Calculated properties

- Ag1 Ta1 W3 in #8: r2SCAN shortest center-to-vertex distance in the Ag coordination polyhedron 2.717 Å, d_max from Ag to its first coordination shell 3.238 Å
- Ag1 Cu2 In1 in #156: PBE+D3(BJ) Fermi velocity averaged over the Fermi surface 9.268 10⁵ m/s
- TiCrN2 in P4/mmm, +2.4% biaxial strain in the (110) plane, other dimensions held: LDA calculated Eg 0.0 eV
- As1 Br1 Cd1 Zn1 in #160: PBEsol+D3(BJ) min. optical phonon freq. at Γ (imag. as negative) 23.85 cm^-1
- C3 Hf2 W2 in #166, uniaxial [0001] strain of +1%: PET-OMat-S (machine-learned potential) mean atomic volume 13 A^3/atom
- Mn1 O6 Si2 Zn1 in #15: PBE+U magnetic moment per atom 0.0 μ_B/atom
- hexagonal BN, uniaxial [0001] strain of +2%: optB88-vdW mean atomic volume 9 A^3/atom; vs lab value: unstrained BN (P63/mmc): volume = 9.04 Å³/atom (diffraction)
- AgCuIn2S4 in I-4: HSE03 calculated Eg 1.0 eV